Simulation summary

monoclinic nickel tungstate / optB86b-vdW / spin moment at the Ni site: 1.47 μ_B; vs measured: ordered moment = 2.25 μB (single crystal, for Ni, single-crystal neutron diffraction)
cubic zirconium carbide / OFR2 / formation energy: -1.05 eV atom⁻¹; vs measured: formation enthalpy = -196.65 kJ/mol (298 K)
K2Cd(CN)4 (space group Fd-3m) / SCAN / shear modulus (isotropic average): 3.26 GPa / E_iso: 9.22 GPa / isotropic Poisson ratio ν: 0.412 / elastic stiffness c11: 23.5 GPa / elastic stiffness c12: 14.6 GPa / elastic stiffness c13: 14.6 GPa
Pb3BiV3O12 (space group Cc) / BLYP / formation energy: -2.10 eV atom⁻¹
C15 HfCo2 (space group Fd-3m) / revTPSS / net spin moment: 0.46 μB per atom
BaFe2Se3 (space group Pnma) / revPBE / longitudinal sound velocity: 2.76 km s⁻¹ / S-wave velocity VS: 1.48 km s⁻¹ / Debye temperature (ΘD): 159 K; vs measured: Debye temperature = 205 K (orthorhombic, double chains of edge-sharing FeSe4 tetrahedra, single crystal, calorimetric, heat capacity)
rocksalt zirconium nitride / PBE0 / formation energy: -1.83 eV atom⁻¹; vs measured: formation enthalpy = -87 kcal/mol (298 K)
Na2B8O13 (disodium octaborate) (space group P21/c) / r2SCAN meta-GGA / atomisation energy per atom: 6.42 eV atom⁻¹